Computed values

Compound  Symmetry  System  Functional  Remark  Result  lab value
Cs2PdF6  Fm-3m  -2% uniaxial strain along [111]  SCAN  doubtful  hole effective mass (harmonic mean over directions) 4.769 m_0  -
monoclinic ScInO3  C2/m, no. 12  on the lattice of GaInO3  GGA-PBEsol  -  hole effective mass (harmonic mean over directions) 2.167 m_0  -
pyrophanite (manganese titanate)  -  +1% uniaxial strain along [0001]  GGA-PBEsol  -  hole effective mass (harmonic mean over directions) 2.224 m_0; largest on-site spin moment 4.145 Bohr magnetons; elastic strain energy 0.530 meV per atom; stress along the uniaxial loading direction (positive for tension) 1.874 GPa  unstrained MnTiO3 (R-3): ordered moment 4.55 μB (powder, for Mn, 4.2 K, neutron diffraction)
rhombohedral ScBi2FeO6  R3, no. 146  +1% biaxial strain in the (0001) plane  GGA-PBE  -  hole effective mass (harmonic mean over directions) 3.306 m_0; largest on-site spin moment 3.926 Bohr magnetons; elastic strain energy 1.989 meV per atom; mean in-plane stress σ∥ (positive = tensile) 2.526 GPa  -